When TlPbBr3 (No. 167) is calculated with HSE06, the cell volume per atom is 39.0 Å³/atom.

When Y3Au2Ag3 (No. 189) (+1% [11-20] uniaxial strain) is calculated with r2SCAN, the mean transverse normal strain is -0.339 %.

We ran B1WC on NiNa2Mn2O6 (No. 146) and found that its highest spin magnetic moment among all atomic sites is 2.874 μ_B.

We ran PBEsol on Ba2AgCd4Al3 (No. 115) and found that its cell volume per atom is 25.1 Å³/atom.

We ran HSE06 on Na2ZnSiSe4 (I-42m) (on the lattice of Na2CdSiSe4) and found that its absorption edge at α = 10 μm⁻¹ is 3.483 eV, its R(589 nm) is 15.46 %, its index of refraction at 589 nm is 2.296, its k at 589 nm is 0.005, its index of refraction at 193 nm is 2.168 and its k at 193 nm is 1.197.

When C4H10N2S4 (No. 14) is calculated with r2SCAN+D3(BJ), the computed lowest direct bandgap is 0.858 eV.

When V2Mo2Se3Te5 (No. 8) (P = 8 GPa) is calculated with rev-vdW-DF2, the cell volume per atom is 20.4 Å³/atom.

When Fe2S3 (R-3c) is calculated with LDA, the DOS near EF (about ±0.2 eV) is 0.646 states/eV per atom.

When rorisite (CaFCl) ((001) in-plane biaxial strain of -2.4%) is calculated with r2SCAN, the cell volume per atom is 17.1 Å³/atom. Experimentally, unstrained CaFCl (P4/nmm) has a volume of 17.23 Å³/atom (diffraction).

We ran r2SCAN+rVV10 on C6H4S4 (No. 14) (P = 6 GPa) and found that its computed lowest direct bandgap is 0.884 eV.

When Pb2SnTi3O9 (No. 123) (P = 6 GPa) is calculated with r2SCAN, the cell length a is 3.895 Å, the c is 11.68 Å, the ρ is 7.689 g/cc, the average nearest-neighbor distance ⟨dNN⟩ is 2.106 Å, the shortest center-to-vertex distance in the Ti coordination polyhedron is 1.935 Å and the maximum first-shell Ti–neighbour separation r_max is 1.954 Å.

When CaPdCl6 (No. 166) (in the unit cell of SrPdCl6) is calculated with HSE06+D3 (remark: doubtful: it relaxed to a cell whose proportions differ from the given one's by over 8%), the computed lowest direct bandgap is 2.062 eV.

When y-Y2Si2O7 is calculated with r2SCANh, the computed band gap is 6.84 eV.

We ran HSE06 on Sr2Ca2Sb2Se (I4/mmm) (at 1 GPa) and found that its cell volume per atom is 34.0 Å³/atom.

We ran r2SCAN on Ti2CN (No. 164) and found that its ρ is 5.102 g/cc, its average nearest-neighbor distance ⟨dNN⟩ is 2.122 Å, its cell length a is 2.992 Å, its c is 15.33 Å and its mean Ti-site bond distance (CN = 6) is 2.149 Å.

We ran OFR2 on VB2F8 (No. 12) (remark: doubtful: the cells may be in different spin or electronic states, so their differences needn't come from the stated change) and found that its computed band gap is 2.28 eV.